First-principles data

crystal, space group, system, experimental value, theory, remark, result
HfNb4N5, Immm, -, -, PET-MAD-S 1.6 (machine-learned potential), -, E_f -1.32 eV per atom
HfNb3N4, Pmm2, -0.75% biaxial strain in the (010) plane, -, LDA, -, density of states within about 0.2 eV of the Fermi energy 0.358 states/eV per atom
fluorite CaF2, -, +1% uniaxial strain along [001], -, revPBE+D3(BJ), -, energy relative to the unstrained structure 0.593 meV/atom; uniaxial tensile stress (negative in compression) 1.341 GPa
Ga2InAs2Sb, "Cm, monoclinic", -, -, PET-OMat-S (machine-learned potential), -, lowest q = 0 optical phonon frequency ν_opt (minus sign if imaginary) 54.51 cm⁻¹
SrAl2ZrO6, "R32, rhombohedral", -, -, SevenNet-l3i5 (machine-learned potential), -, mean atomic volume 10.5 Å^3/atom
α-CuAlCl4, -, +0.5% uniaxial strain along [001], -, PBEsol, -, mean transverse normal strain -0.254 %
K, Fm-3m, -, K (Im-3m): volume 75.62 Å³/atom (diffraction), PBEsol, doubtful, mean atomic volume 71.0 Å^3/atom
YVO4, I41/amd, -, -, PET-OMAD-S (machine-learned potential), -, lowest q = 0 optical phonon frequency ν_opt (minus sign if imaginary) 106.6 cm⁻¹
ordered Zn0.5Cd0.5In2O4, "F-43m, cubic", -, -, HSE06, -, calculated electronic band gap 2.66 eV
HfNb2Mo3N6, P-6m2, P-6m2 order with 0% unlike pairs, -, LAK, doubtful: it includes the strain energy of another functional's geometry, E − E(P3m1 ordering) -8.207 meV/atom
Ti2CN, "P4/mmm, tetragonal", +0.8% uniaxial strain along [100], -, PET-MAD-S 1.6 (machine-learned potential), -, mean atomic volume 9.9 Å^3/atom
ordered Mg0.25Zn0.75F2, "Immm, orthorhombic", -, -, HSE06@PBE, -, calculated Eg (direct) 6.861 eV
Sc5In2N7, "I4/mmm, tetragonal", "+2% biaxial strain in the (110) plane, other dimensions held", -, PBE, -, calculated Eg (direct) 0.292 eV
PbSi2C3, "Imm2, orthorhombic", +2.4% uniaxial strain along [010], -, PBE0@PBE, -, calculated Eg (direct) 1.906 eV
YZrCl2, -, "sheet, +2.4% biaxial strain in its plane", -, r²SCAN, -, density of states within about 0.2 eV of the Fermi energy 0.744 states/eV per atom; energy relative to the unstrained structure 10.55 meV/atom; average in-plane stress (tensile positive) 2.458 N/m
ordered Y3Sc0.5In0.5N4, "C2/m, monoclinic", +3% uniaxial strain along [100], -, PBEsol, -, CBM effective mass 0.26 mₑ
TiN, -, +1% uniaxial strain along [111], -, PBE, without LO-TO splitting, highest-frequency Γ mode without LO–TO splitting 501 cm⁻¹
Heusler FeCo2In, Fm-3m, -, volume 11.67 Å³/atom (diffraction), PET-OMat-S (machine-learned potential), -, mean atomic volume 13.3 Å^3/atom
ordered Bi2S1.5Te1.5, -, 2D slab, -, PBEsol, -, direction-averaged hole mass mh (harmonic mean) 0.259 mₑ
Hf2SSe3, P-3m1, P-3m1 order with 12% unlike pairs, "Hf2SSe3 (alloy, P-3m1): band gap 1.35 eV (300 K, optical absorption edge)", LDA, -, calculated electronic band gap 0.19 eV
nevskite (BiSe), -, "+1.6% biaxial strain in the (0001) plane, other dimensions held", -, GFN1-xTB (tight binding), -, energy relative to the unstrained structure 5.593 meV/atom; mean biaxial stress (tension positive) 1.975 GPa
PtB, "P63/mmc, hexagonal", -, -, PBEsol, -, density of states within about 0.2 eV of the Fermi energy 0.400 states/eV per atom; mean magnitude of the group velocity on the Fermi surface 5.678 10⁵ m/s
Fe5CoNi4, "P2/m, monoclinic", -0.5% biaxial strain in the (001) plane, -, PBEsol, -, density of states within about 0.2 eV of the Fermi energy 0.803 states/eV per atom; spin polarization near EF -28.10 %; largest local magnetic moment (spin contribution) 2.492 μ_B; energy relative to the unstrained structure 0.752 meV/atom; mean biaxial stress (tension positive) -2.359 GPa
ordered ZnS0.5Se0.25Te0.25, "Pmm2, orthorhombic", -1% biaxial strain in the (010) plane, -, HSE06@PBE, -, calculated electronic band gap 2.11 eV